Calculated properties

1. Al4CuPt5 (P4/mmm), on the lattice of Ni5CuAl4: LAK near-Fermi-level density of states (DOS, window half-width ≈ 0.2 eV) 0.309 states/eV per atom
2. Co2C (Pnnm), -2.25% uniaxial strain along [100], other dimensions held: GGA-PBEsol (remark: doubtful: the average over energy may be far from the value at the Fermi level itself, and can even change the other way) near-Fermi-level density of states (DOS, window half-width ≈ 0.2 eV) 0.857 states/eV per atom
3. WSnS2Se2 (C2/m): HSE near-Fermi-level density of states (DOS, window half-width ≈ 0.2 eV) 0.293 states/eV per atom
4. NiIrMo (P2_1/m), -0.5% biaxial strain in the (001) plane: HSEsol near-Fermi-level density of states (DOS, window half-width ≈ 0.2 eV) 0.530 states/eV per atom, energy relative to the unstrained structure 1.013 meV atom⁻¹, ⟨σ_∥⟩ (tension positive) -2.399 GPa
5. PbFeCa2O6 (I4/m): DFT-LDA (remark: not the ground state) near-Fermi-level density of states (DOS, window half-width ≈ 0.2 eV) 0.556 states/eV per atom, spin polarization near E_F -77.93 %, max. atomic spin moment m_s 1.836 μB
6. AlPtSr2 (R3m), +2.4% biaxial strain in the (0001) plane, other dimensions held: HSE near-Fermi-level density of states (DOS, window half-width ≈ 0.2 eV) 0.694 states/eV per atom, mean carrier speed at the Fermi energy 5.294 10⁵ m/s, energy relative to the unstrained structure 11.44 meV atom⁻¹, ⟨σ_∥⟩ (tension positive) 1.957 GPa
7. CrC2 (P6/mmm), on the lattice of CrB2: OFR2 near-Fermi-level density of states (DOS, window half-width ≈ 0.2 eV) 0.433 states/eV per atom, mean carrier speed at the Fermi energy 4.963 10⁵ m/s, spin polarization near E_F 20.10 %, max. atomic spin moment m_s 2.601 μB
8. ZrYBa2O6 (C2/m), +1.5% biaxial strain in the (010) plane: SCAN near-Fermi-level density of states (DOS, window half-width ≈ 0.2 eV) 0.997 states/eV per atom
9. Co2FeTa2 (Immm): GGA-PBEsol near-Fermi-level density of states (DOS, window half-width ≈ 0.2 eV) 0.968 states/eV per atom, spin polarization near E_F -1.63 %, max. atomic spin moment m_s 1.655 μB
10. LaMnSi (P4/nmm): DFT-LDA near-Fermi-level density of states (DOS, window half-width ≈ 0.2 eV) 0.805 states/eV per atom, spin polarization near E_F -69.61 %, max. atomic spin moment m_s 2.033 μB; vs lab value: ordered moment = 3.27 μB (powder, for Mn, 1.4 K, neutron diffraction)
11. AgCu3V6 (Amm2), +2% biaxial strain in the (100) plane: vdW-DF2 near-Fermi-level density of states (DOS, window half-width ≈ 0.2 eV) 0.866 states/eV per atom
12. Au3AgPd2Cr2 (Fmmm): DFT-LDA near-Fermi-level density of states (DOS, window half-width ≈ 0.2 eV) 0.572 states/eV per atom, spin polarization near E_F 78.71 %, max. atomic spin moment m_s 3.571 μB
13. CoCu7 (P-6m2): r²SCAN near-Fermi-level density of states (DOS, window half-width ≈ 0.2 eV) 0.400 states/eV per atom, spin polarization near E_F -17.96 %, max. atomic spin moment m_s 1.753 μB
14. BiInHf6 (Pm-3): GGA-PBEsol near-Fermi-level density of states (DOS, window half-width ≈ 0.2 eV) 1.168 states/eV per atom
15. Pt2ZnGe2 (P-3m1), at 2 GPa: mTASK near-Fermi-level density of states (DOS, window half-width ≈ 0.2 eV) 0.358 states/eV per atom
16. AlTiO3 (R-3), +1.5% biaxial strain in the (0001) plane, other dimensions held: GGA-PBEsol near-Fermi-level density of states (DOS, window half-width ≈ 0.2 eV) 0.408 states/eV per atom, spin polarization near E_F 98.93 %, max. atomic spin moment m_s 0.832 μB, energy relative to the unstrained structure 6.714 meV atom⁻¹, ⟨σ_∥⟩ (tension positive) 7.748 GPa
17. Al3Cu3Ru (R3m): HISS near-Fermi-level density of states (DOS, window half-width ≈ 0.2 eV) 0.305 states/eV per atom
18. CuAuBa2As2 (P-6m2), at 6 GPa: r²SCAN near-Fermi-level density of states (DOS, window half-width ≈ 0.2 eV) 0.071 states/eV per atom
19. Ti4N3SO (Cm): OFR2 near-Fermi-level density of states (DOS, window half-width ≈ 0.2 eV) 0.403 states/eV per atom
20. Bi2W (I4/mcm): GGA-PBEsol near-Fermi-level density of states (DOS, window half-width ≈ 0.2 eV) 0.652 states/eV per atom
21. SnAu2Sb2 (R-3m), -3% biaxial strain in the (0001) plane: HSE near-Fermi-level density of states (DOS, window half-width ≈ 0.2 eV) 0.419 states/eV per atom, energy relative to the unstrained structure 7.854 meV atom⁻¹, ⟨σ_∥⟩ (tension positive) -1.558 GPa
22. moncheite (PtTe2): OFR2 near-Fermi-level density of states (DOS, window half-width ≈ 0.2 eV) 0.420 states/eV per atom, mean carrier speed at the Fermi energy 5.158 10⁵ m/s
23. Zr2Ti2O (P4/mmm), on the lattice of Hf2Zr2O: r²SCAN near-Fermi-level density of states (DOS, window half-width ≈ 0.2 eV) 0.869 states/eV per atom, Voigt–Reuss–Hill shear modulus 60.12 GPa, VRH-averaged elastic modulus E 148.8 GPa, elastic constant C11 179.5 GPa, elastic constant C12 68.12 GPa, elastic constant C13 66.78 GPa
24. GaRuCr (P3m1): MS2 near-Fermi-level density of states (DOS, window half-width ≈ 0.2 eV) 0.624 states/eV per atom, spin polarization near E_F -11.12 %, max. atomic spin moment m_s 2.910 μB
25. AlRhU (P-62m), +0.75% uniaxial strain along [0001]: HSE near-Fermi-level density of states (DOS, window half-width ≈ 0.2 eV) 0.469 states/eV per atom, spin polarization near E_F 10.00 %, max. atomic spin moment m_s 1.983 μB; vs lab value: unstrained AlRhU (ZrNiAl type, P-62m): ordered moment = 0.94 μB (for U, polarized neutron diffraction)
26. Pd5Co (R32): TASK (remark: doubtful: the run may have ended in a false, metastable or unconverged electronic or spin state) near-Fermi-level density of states (DOS, window half-width ≈ 0.2 eV) 1.024 states/eV per atom, spin polarization near E_F -73.69 %, max. atomic spin moment m_s 2.382 μB
27. ZrRu3N4 (Cmmm), at 12 GPa: TPSS near-Fermi-level density of states (DOS, window half-width ≈ 0.2 eV) 0.866 states/eV per atom
28. VCoGe2 (P4/nmm), +0.5% biaxial strain in the (001) plane: HISS near-Fermi-level density of states (DOS, window half-width ≈ 0.2 eV) 0.237 states/eV per atom
29. Lu4SiSe3 (I4/mmm): r²SCAN near-Fermi-level density of states (DOS, window half-width ≈ 0.2 eV) 0.291 states/eV per atom
30. HfTi3CN3 (P4/mmm), +4.5% uniaxial strain along [110], other dimensions held: r2SCAN+SOC near-Fermi-level density of states (DOS, window half-width ≈ 0.2 eV) 0.404 states/eV per atom
31. Mn2FeNi3 (P4/mmm): HSE near-Fermi-level density of states (DOS, window half-width ≈ 0.2 eV) 0.367 states/eV per atom, spin polarization near E_F -42.27 %, max. atomic spin moment m_s 3.774 μB
32. RuCrV2N4 (P3m1): DFT-LDA near-Fermi-level density of states (DOS, window half-width ≈ 0.2 eV) 0.622 states/eV per atom